Simulation summary

HSE06 hybrid DFT gives a statistically disordered mixed crystal of CaV0.75Rh0.25O3 in Pnma a calculated bandgap energy of 1.47 eV. HSE06 hybrid DFT gives a statistically disordered mixed crystal of Zn(Cr0.25Fe0.75)2O4 in Fd-3m a calculated bandgap energy of 2.87 eV. HSE06 hybrid DFT gives a statistically disordered mixed crystal of (Y0.75Sc0.25)2O3 in Ia-3 a calculated bandgap energy of 5.69 eV. HSE06 hybrid DFT predicts that a random alloy of Mg2Si0.486Sn0.514 in Fm-3m has a calculated bandgap energy of 0.48 eV. r2SCAN meta-GGA predicts that HfO2 in Pca21 has a calculated bandgap energy of 4.94 eV. In the lab, HfO2 (phase not stated) shows a band gap of 5.8 eV (approximate value). HSE06 hybrid DFT predicts that a statistically disordered mixed crystal of GdV0.125Ga0.875O3 in Pnma has a calculated bandgap energy of 3.08 eV. HSE06 hybrid DFT predicts that a statistically disordered mixed crystal of SrV0.5Nb0.5O3 in Pm-3m has a calculated bandgap energy of 1.29 eV. r2SCAN meta-GGA gives tetragonal GdCuAs2 in P4/nmm a calculated bandgap energy of 0.00 eV. HSE06 hybrid DFT predicts that a statistically disordered mixed crystal of BaNi0.5Co0.5O3 in P63/mmc has a calculated bandgap energy of 2.83 eV. HSE06 hybrid DFT predicts that a statistically disordered mixed crystal of W(Te0.8835Se0.1165)2 in P63/mmc has a calculated bandgap energy of 1.28 eV. HSE06 hybrid DFT gives a statistically disordered mixed crystal of Mo(Se0.75Te0.25)2 in P63/mmc a calculated bandgap energy of 1.35 eV. Experiment gives MoSe1.5Te0.5 (alloy, P63/mmc) an optical gap of 1.42 eV (1 layer, photoluminescence peak). HSE06 hybrid DFT gives a statistically disordered mixed crystal of Mo(S0.7435O0.2565)2 in R3m a calculated bandgap energy of 1.45 eV. r²SCAN+rVV10 predicts that 4H-SnS2 has a calculated bandgap energy of 1.56 eV. As measured, it has a band gap of 2.22 eV (4-layer polytype, optical absorption). r²SCAN+rVV10 gives monoclinic ThSe2Br2 in C2/m a calculated bandgap energy of 1.64 eV. HSE06 hybrid DFT gives a statistically disordered mixed crystal of MgSi0.375Ge0.625P2 in I-42d a calculated bandgap energy of 2.05 eV. HSE06 hybrid DFT gives a random alloy of Ga1.5Rh0.5Se3 in Cc (remark: The cell didn't keep the structure that is given, since its atoms moved up to 1.0 Å from their sites, so its values are those of a distorted form) a calculated bandgap energy of 0.57 eV. r2SCAN meta-GGA predicts that rhombohedral Hf2Al4C5 in R-3m has a calculated bandgap energy of 0.00 eV. HSE06 hybrid DFT predicts that a statistically disordered mixed crystal of VInO3 in C2/c has a calculated bandgap energy of 2.56 eV. r2SCAN meta-GGA predicts that orthorhombic CoPt5 in Cmmm has a calculated bandgap energy of 0.00 eV. r2SCAN meta-GGA gives monoclinic Mg2V4O9 in C2/c a calculated bandgap energy of 0.00 eV. r2SCAN meta-GGA gives Al7BN8 in Cm a calculated bandgap energy of 4.34 eV. r2SCAN meta-GGA gives orthorhombic Y3Ir in Pnma a calculated bandgap energy of 0.00 eV. Experiment gives Y3Ir (Pnma) a band gap of 0 eV (metallic, no gap). HSE06 hybrid DFT gives a statistically disordered mixed crystal of Cu2.667Ag0.333PSe4 in Pmn21 a calculated bandgap energy of 1.06 eV. HSE06 hybrid DFT gives a statistically disordered mixed crystal of BaCo0.25Mg0.75F4 in Cmc21 a calculated bandgap energy of 5.18 eV. HSE06 hybrid DFT predicts that a statistically disordered mixed crystal of Al2.5B1.5C3 in R-3m (remark: The cell didn't keep the structure that is given, since its atoms moved up to 1.0 Å from their sites, so its values are those of a distorted form) has a calculated bandgap energy of 1.97 eV. r²SCAN+rVV10 gives rhombohedral AgSn2Te4 in R-3m a calculated bandgap energy of 0.00 eV. HSE06 hybrid DFT predicts that a statistically disordered mixed crystal of Sr2V0.625Ti0.375O4 in I4/mmm has a calculated bandgap energy of 2.54 eV. HSE06 hybrid DFT gives a random alloy of Zn0.891Cd0.109S in F-43m a calculated bandgap energy of 3.16 eV. r2SCAN meta-GGA predicts that delafossite CuAlO2 in R-3m has a calculated bandgap energy of 2.24 eV. HSE06 hybrid DFT predicts that a statistically disordered mixed crystal of B0.969In0.031P in F-43m has a calculated bandgap energy of 1.89 eV. HSE06 hybrid DFT gives a statistically disordered mixed crystal of CuW0.125Mo0.875O4 in P-1 a calculated bandgap energy of 3.35 eV. r²SCAN+U gives triclinic CrVMoO7 in P-1 a calculated bandgap energy of 2.49 eV.